Calculated properties

Calculations on rhombohedral InCuTa₂O₆ in R32 with DFT (PBEsol) yield a volume of 12.0 Å³/atom. With DFT (PBEsol), we obtain for orthorhombic FeB (iron monoboride) in Pnma (-2% biaxial strain in the (010) plane) a volume of 7.6 Å³/atom. Experiment gives unstrained FeB (Pnma) a volume of 8.23 Å³/atom (300 K, diffraction). Calculations on tetragonal NiPd in P4/nmm with PET-OMat-S (machine-learned potential) yield a Hill shear modulus of 64.44 GPa, a Young's modulus (Voigt–Reuss–Hill average) of 172.6 GPa, an elastic stiffness coefficient c11 of 265.2 GPa, an elastic stiffness coefficient c12 of 117.5 GPa, an elastic stiffness coefficient c13 of 159.7 GPa and an elastic stiffness coefficient c33 of 207.1 GPa. Calculations on Hf2InC MAX phase in P63/mmc with TPSS yield a near-Fermi-level density of states (DOS, window half-width ≈ 0.2 eV) of 0.243 states/eV per atom. Calculations on trigonal ScGe₂SbS₅ in P3m1 with rev-vdW-DF2 yield a hole conductivity effective mass (directional harmonic mean) of 0.776 mₑ. Calculations on tetragonal LiAgClBr in P4/mmm with revTPSS yield a CBM effective mass of 0.28 mₑ. With DFT (PBE), we obtain for trigonal BeBr₂ (beryllium bromide) in P3₁21 a calculated direct gap Eg,dir of 5.019 eV. With PET-MAD-S 1.6 (machine-learned potential), we obtain for GaAlAsSb in P3m1 a lowest ω_opt(Γ) (< 0 if imaginary) of 61.55 cm^-1. With DFT (PBEsol), we obtain for tetragonal PdPtNi₆ in P4/mmm (+1.12% shear strain between [001] and [110]) a near-Fermi-level density of states (DOS, window half-width ≈ 0.2 eV) of 1.577 states/eV per atom, a spin polarization near EF of -68.58 %, a maximum local spin moment of 0.771 μ_B, an E(ε) − E(0) of 0.633 meV atom⁻¹ and a τ of 1.561 GPa. Calculations on monoclinic CoPdNi₂Ge₄ in Pm (on the lattice of PtPdNi2Ge4) with DFT-LDA yield an average distance from each atom to its closest neighbor of 2.374 Å and an average distance from the Co site to its 10 nearest neighbors of 2.597 Å. Calculations on Cd8S5Se3 in Pm (+0.5% uniaxial strain along [001]) with PET-MAD-S 1.6 (machine-learned potential) yield a volume of 26.6 Å³/atom. With DFT (PBE), we obtain for tetragonal Pb₂NbTiO₆ in P4mm a near-Fermi-level density of states (DOS, window half-width ≈ 0.2 eV) of 0.288 states/eV per atom.